Computed values

According to DFT-r2SCAN, NiPtPd₈Bi₂ (C2/m, no. 12) has an atomic volume of 16.1 A^3/atom.
According to PBEsol on HSE06 bands + spin-orbit coupling, MgSnSe2 (R-3m) has a mean mobility of electrons over crystal directions at room temperature of 96.50 cm²/(V s), a basal-plane component of the electron mobility tensor at room temperature of 80.69 cm²/(V s), a c-axis electron mobility at room temperature of 128.1 cm²/(V s), a directionally averaged hole mobility at room temperature of 126.8 cm²/(V s), an in-plane (ab) hole mobility at room temperature of 84.00 cm²/(V s) and a c-axis μ_p at room temperature of 212.3 cm²/(V s).
At the DFT-HSE06 level, BaSrAg₂P₂ (P-3m1, no. 164) shows a calculated E_g of 0.74 eV.
At the HSE06+D3 level, Hf₂S₃Se (Pm, no. 6) shows a calculated E_g of 1.55 eV.
According to DFT-PBEsol, MnZnP₂O₇ (C2, no. 5) has a shear modulus (VRH average) of 43.94 GPa, a Hill-averaged Young's modulus of 118.4 GPa, a largest on-site spin moment of 4.280 Bohr magnetons, a polycrystalline Poisson's ratio ν (Hill average) of 0.347, a longitudinal sound velocity v_l (polycrystalline) of 6.828 km/s and a shear sound speed (polycrystalline) of 3.302 km/s.
According to TASK, GaAl₂N₃ (Imm2, no. 44) (+2% biaxial strain in the (001) plane, other dimensions held) has a calculated smallest valence-to-conduction band gap at the same k-point of 4.373 eV. As measured, GaAl2N3 (alloy, P63mc) has a band gap of 4.87 eV (film, optical transmittance and reflectance).
According to r2SCAN+SOC, InGa4AsN3Sb (Cm) (remark: doubtful: it includes the strain energy of another functional's geometry) has a ΔE_f of -0.13 eV/atom.
At the r2SCAN+D3(BJ) level, Ta4NbW (C2/m) (-1.6% biaxial strain in the (010) plane) shows a calculated E_g of 0.00 eV.
According to MACE-MPA-0 (machine-learned potential), Ti₃CuZn₂ (P4/mmm, no. 123) has an elastic stiffness constant C44 of 89.48 GPa, a polycrystalline Poisson's ratio ν (Hill average) of 0.337, a longitudinal sound velocity v_l (polycrystalline) of 5.310 km/s, a shear sound speed (polycrystalline) of 2.633 km/s and a θ_D^el of 354.8 K.
According to HSE06+D3, ClI (P2₁/c, no. 14) has a lowest optical phonon frequency at Γ (imaginary shown as negative) of 11.51 1/cm.
At the DFT-PBEsol level, Na₂InBiI₆ (R3, no. 146) shows a θ_D^el of 94.10 K.
At the DFT-PBEsol level, CuInTe2 (Cm) shows an atomic volume of 29.4 A^3/atom. Experiment gives CuInTe2 (I-42d) a volume of 29.33 Å³/atom (diffraction).